{"compound": "Mn2CoIn", "space_group": "F-43m, #216", "system": "(111) plane strained biaxially by -1.5%", "method": "DFT-PBEsol", "remark": "not the ground state", "atomic volume [Å^3/atom]": 13.6}
{"compound": "Sr2NiAgSi6", "space_group": "Amm2, #38", "method": "DFT-PBEsol", "atomic volume [Å^3/atom]": 18.0}
{"compound": "RbCaSb", "space_group": "P4/nmm, #129", "method": "PET-OMat-S+D3(BJ) (machine-learned potential)", "atomic volume [Å^3/atom]": 39.5}
{"compound": "Ti3Co2Ir3", "space_group": "P-62m, #189", "system": "ε_[0001] = -1.2%, uniaxial", "method": "DFT (r2SCAN)", "atomic volume [Å^3/atom]": 13.6}
{"compound": "VTa", "space_group": "P4/nmm, #129", "method": "hybrid DFT (HSE06)", "atomic volume [Å^3/atom]": 15.7}
{"compound": "K3Cu3P2", "space_group": "R-3m, #166", "system": "at a pressure of 4 GPa", "method": "DFT-PBEsol", "atomic volume [Å^3/atom]": 20.3, "experimental value": "K3Cu3P2 (R-3m) at ambient pressure: volume = 23.53 Å³/atom (diffraction)"}
{"compound": "CaPdAs", "space_group": "P-6m2, #187", "method": "rMS-RPBEl", "atomic volume [Å^3/atom]": 22.0}
{"compound": "NiCo2Pt", "space_group": "P4/mmm, #123", "method": "hybrid DFT (HSE06)", "atomic volume [Å^3/atom]": 12.9}
{"compound": "ZnLaAg2", "space_group": "R-3m, #166", "method": "DFT (r2SCAN)", "atomic volume [Å^3/atom]": 22.6}
{"compound": "Mg2Mn2Ti", "space_group": "I4/mmm", "method": "MACE-MPA-0 (machine-learned potential)", "atomic volume [Å^3/atom]": 17.1}
{"compound": "Hf2Pd3Ag", "space_group": "P4mm", "method": "DFT (r2SCAN)", "atomic volume [Å^3/atom]": 17.2}
{"compound": "Mg2Y2LuIn", "space_group": "P-3m1", "method": "rev-vdW-DF2", "atomic volume [Å^3/atom]": 26.1}